crystal, symmetry, case, method, remark, result, lab value
Ta2Pt3, "Fmmm, No. 69", -, LDA, -, electronic DOS in a window of about ±0.4 eV centered on the Fermi energy 0.598 states/eV per atom, -
Ti6Nb2PdPt3, I4mm, -, PET-OMAD-S (machine-learned potential), -, ΔH_f -0.58 eV atom⁻¹, -
In2Al3As3P2, "Imm2, No. 44", under 8 GPa, PBEsol, doubtful, ε_∞ (isotropic average) 9.768; long-wavelength refractive index n_∞ averaged over polarisation directions 3.125, -
CaLaAgGa, F-43m, -, PET-OMat-S (machine-learned potential), -, frequency of the lowest Γ-point optical mode (negative values denote imaginary frequencies) 74.38 1/cm, -
RuNiZnGa, "F-43m, No. 216", -, r2SCAN, -, mean atomic volume 12.6 Å3/atom, -
RbLiI2O6, "Pm, No. 6", -, HSE06, -, mass density 3.556 g/cm^3; average nearest-neighbor distance 1.912 Å; lattice constant a 4.874 Å; lattice constant b 6.077 Å; lattice constant c 7.075 Å; interaxial angle β in the conventional cell 99.85 deg, -
LaBiFe2O6, R32, -, HSE06, "doubtful: the k-points may have missed a band edge, or a crossing of bands", calculated bandgap energy 1.98 eV, "LaBiFe2O6 (orthorhombic perovskite, Pnma): band gap 2.17 eV (ceramic, UV-Vis-NIR diffuse reflectance)"
BaCaS2, R-3m, -, PET-OMAD-S (machine-learned potential), -, Hill-averaged shear modulus G_H 29.46 GPa; E_VRH 74.28 GPa; stiffness matrix element C11 84.96 GPa; stiffness matrix element C12 30.61 GPa; stiffness matrix element C13 36.82 GPa; stiffness matrix element C33 87.45 GPa, -
Ba3SrCa2F6, "C2/m, No. 12", -, PBEsol, -, "Hill-averaged shear modulus G_H 17.16 GPa; E_VRH 44.99 GPa; max. Γ phonon freq. (computed cell) 299.9 1/cm; E_mix (ref. BaCaF2 and BaSrF2, both R-3m) 1.966 meV per atom; ν (Hill average) 0.311; v_L (polycrystal) 4.130 km/s", -
RuGa2, "Fddd, No. 70", "+2.25% (001) biaxial strain, out-of-plane dimension fixed", r2SCAN, -, average nearest-neighbor distance 2.571 Å; minimum first-shell coordination distance d_min of Ga 2.571 Å; d_max from Ga to its first coordination shell 2.863 Å, -
La2CuPtAu2Ge4, "C222, No. 21", -, TM, doubtful: it includes the strain energy of another functional's geometry, ΔH_f -0.69 eV atom⁻¹, -
L12 TaRh3, Pm-3m, -, TM, -, ΔH_f -0.61 eV atom⁻¹, -